Calculated properties

Ta2AsP(010) slab (Imm2, #44), 6.7 Å slab / optB88-vdW / electron work function: 4.92 eV
TiTaAl6 (P4/mmm, #123), neutral nitrogen interstitial (N_i), 32 atoms/cell / r2SCAN / maximum host-atom displacement: 0.099 angstrom
Ge3Si13 (Cm, #8), neutral hydrogen interstitial (H_i), 32 atoms/cell / PBEsol / maximum host-atom displacement: 0.532 angstrom
ZrNb3B8 (P6/mmm, #191), neutral boron vacancy (VB) (site 1 of 2), 24 atoms/cell / r2SCAN / mean outward relaxation of the nearest neighbours around the defect: 0.026 angstrom / maximum host-atom displacement: 0.044 angstrom
zinc-blende SnGe / PBEsol / bulk modulus K: 53 GPa
hexagonal-diamond Ge (P6_3/mmc, #194), tin substitutional (SnGe), 1 of 36 replaced / SevenNet-l3i5 (machine-learned potential) / substitutional energy: 0.11 eV
C14 SrMg2 (P63/mmc), (10-10) surface, 5.6 Å film / WC (remark: doubtful: it includes the strain energy of another functional's geometry) / surface formation energy: 0.61 J/m^2
TiHfCN (R3m), neutral Ti vacancy, 28-atom cell / PBEsol / density of states N(E) averaged over approximately EF ± 0.4 eV: 0.197 states/eV per atom
Al2O3 (R-3), (11-20) surface, 9.7 Å film / PBE+D3(BJ) (remark: doubtful: it includes the strain energy of another functional's geometry) / surface formation energy: 2.07 J/m^2; vs expt.: Al2O3 (phase not stated): mean surface energy = 0.905 J/m² (polycrystal)
K5NaSb2 (P3m1, #156) / MS2 / V/N: 40.9 Å³/atom
alpha-quartz SiO2(10-10) slab (P3_221, #154), 11.4 Å slab / WC / ionization potential (IP): 7.41 eV; vs expt.: SiO2 (amorphous): ionisation energy = 9.4 eV
FeCo2Ni (P4/mmm, #123), substitutional copper on the iron site (CuFe), Cu doping level: 25% / LDA / density of states N(E) averaged over approximately EF ± 0.4 eV: 1.098 states/eV per atom / near-EF spin polarization: -51.52 % / net spin magnetic moment per cell: 22.67 μ_B / maximum atom-resolved spin moment: 2.524 μ_B
Ti2CN(110) slab (P4/mmm, #123), 6.4 Å slab / PBEsol / electron work function: 3.62 eV
TiCoNiSi3 (R3m, #160), with -1% equibiaxial strain parallel to (0001) in the ordered crystal's frame / PBE (remark: doubtful) / density of states N(E) averaged over approximately EF ± 0.4 eV: 0.406 states/eV per atom
PdPtHgTe3 (C2/m, #12) / r2SCAN / density of states N(E) averaged over approximately EF ± 0.4 eV: 0.253 states/eV per atom / ΔE_mix vs. P-3m1 Pt2HgTe3 and P-3m1 Pd2HgTe3: 3.297 meV per atom
LiO4I (I4_1/a, #88), ultrathin sheet, 1 ML / HSE06@PBE / calculated band gap: 4.67 eV
Mg2Zn2SSe3 (P3m1), Al substituting for Zn (next to 4 Se), 12.5% Al / PBEsol (remark: doubtful: the moment doesn't fit the electron count, so bands are partly filled on this k-mesh) / net spin magnetic moment per cell: 0.557 μ_B / maximum atom-resolved spin moment: 0.035 μ_B
Li2TaNbO6 (R3, #146) / HSEsol (remark: doubtful: it includes the strain energy of another functional's geometry) / ΔE_mix vs. R3c LiTaO3 and R3c LiNbO3: 2.129 meV per atom
orthorhombic GeS, ultrathin sheet, 1 ML / rev-vdW-DF2 / calculated band gap: 1.59 eV; vs expt.: GeS (Pnma): band gap = 1.6 eV (nanostructure, 60 layers, absorption edge)
KLaC2O6 (Pmn21), (100) surface, 10.2 Å film / PBE+D3(BJ) (remark: doubtful: it includes the strain energy of another functional's geometry) / surface formation energy: 0.90 J/m^2
Pd(111) slab, 13.4 Å slab / MEAM (force field) / surface formation energy: 1.43 J/m^2; vs expt.: Pd (fcc, Fm-3m): mean surface energy = 2.1 J/m²
GeSi5N8 (I-4, #82), neutral antisite germanium on the silicon sublattice (GeSi) (site 2 of 2), 28 atoms/cell / HSE06@PBE / calculated largest energy gap near the Fermi level: 5.072 eV / calculated HOMO-LUMO energy gap ΔEHL: 5.072 eV
Ag2CuAl2, (001) film, about 9 Å thick ({110} on the underlying tetragonal axes), with Ni for the outermost Ag / LDA (VWN) / density of states N(E) averaged over approximately EF ± 0.2 eV: 0.361 states/eV per atom
GaAl4P5(100) slab (I-4, #82), 17.3 Å slab / PBEsol / surface formation energy: 1.54 J/m^2
Li2S (Immm, #71), substitutional bismuth on the sulfur site (BiS), 1-in-8 doping, with +3.6% equibiaxial strain parallel to (110) / PBEsol / substitutional energy: 4.58 eV
Cd4SSeTe2 (P3m1, #156), neutral selenium vacancy (VSe), 32 atoms/cell / PBE / calculated largest energy gap near the Fermi level: 0.661 eV / calculated HOMO-LUMO energy gap ΔEHL: 0.661 eV
spinel MgGa2O4 (Fd-3m, #227), substitutional bismuth on the magnesium site (BiMg), 1 of 4 replaced / PBE (remark: doubtful: it includes the strain energy of another functional's geometry) / substitutional energy: 6.65 eV
Ca2SnGe, (010) surface slab, about 9 Å thick, orientation given in the ordered crystal's axes, with barium in place of the outermost calcium / PBEsol / average nearest-neighbor distance: 2.887 angstrom / vertical height h between the lowest and highest atoms: 8.141 angstrom / substituent–host nearest-neighbor distance in the film: 3.086 angstrom
Al6P3SbAs2 (Pm, #6) / r2SCAN / crystallographic density Dx: 3.222 g/cm3 / average nearest-neighbor distance: 2.409 angstrom / unit-cell parameter a: 6.930 angstrom / unit-cell parameter b: 3.998 angstrom / length of lattice vector c: 9.790 angstrom / conventional-cell β: 90.02 deg
Al4P3N (P-43m), Se substituting for P, 1 in 12 / HSE06 (remark: doubtful) / net spin magnetic moment per cell: 0.000 μ_B / maximum atom-resolved spin moment: 0.000 μ_B
Ti3MoSi2C6 (C2, #5), neutral carbon vacancy (VC) (site 1 of 3), 36 atoms/cell / r2SCAN / density of states N(E) averaged over approximately EF ± 0.4 eV: 0.449 states/eV per atom
InTe(101) slab (I4/mcm, #140), 5.4 Å slab / HSEsol / calculated band gap: 0.98 eV; vs expt.: bulk InTe (I4/mcm): band gap = 0.22 eV (polycrystal, optical absorption)